DFT results

Experimentally, CdO (Fm-3m) has a volume of 12.94 Å³/atom (diffraction).
Task: estimate the mBEEF result for CdO (space group I4/m).
Answer: volume 19.8 Å³ per atom

Q: What does SevenNet-l3i5 (machine-learned potential) give for tetragonal BaCd$_{2}$AgZn (space group I4mm, #107)?
A: The lowest optical phonon frequency at Γ (imaginary shown as negative) is 52.19 1/cm.

As measured, PdO (P42/mmc) has a volume of 12.23 Å³/atom (diffraction).
Task: estimate the PET-OMAD-S (machine-learned potential) result for palladinite (PdO).
Answer: volume 12.3 Å³ per atom

Task: estimate the DFT (PBEsol) result for trigonal BaInGeH (space group P3m1, #156).
Answer: theoretical smallest valence-to-conduction band gap at the same k-point 0.444 eV

Task: estimate the PET-MAD-S 1.6 (machine-learned potential) result for monoclinic MgGaTlSe$_{2}$Te$_{2}$ (space group C2, #5) ([001], [010] shear strain component = +3%).
Answer: lowest optical phonon frequency at Γ (imaginary shown as negative) 54.70 1/cm

In the lab, unstrained Ga2O3 (alpha, R-3c) shows a density of 6.44 g/cm³. In the lab, unstrained Ga2O3 (corundum, R-3c) shows a = 4.982, c = 13.439 Å.
Q: What does r2SCAN meta-GGA give for corundum-type Ga$_{2}$O$_{3}$ (uniaxial strain ε = +4.5% along [1-100])?
A: The unit-cell parameter a is 5.132 Å, the unit-cell parameter c is 13.34 Å, the density ρ is 6.345 g/cm^3, the ⟨d$_{NN}$⟩ is 1.916 Å, the shortest Ga–X distance (X in the first shell) is 1.904 Å and the d$_{max}$ from Ga to its first coordination shell is 2.163 Å.

Task: estimate the HSE06 hybrid DFT result for rhombohedral Ge$_{3}$C (space group R-3m, #166) (using the Si$_{3}$C cell parameters).
Answer: theoretical E$_{g}$ 0.00 eV

Task: estimate the DFT (PBEsol) result for Zn7Se3Te4 (space group R3m).
Answer: theoretical E$_{g}$ 0.49 eV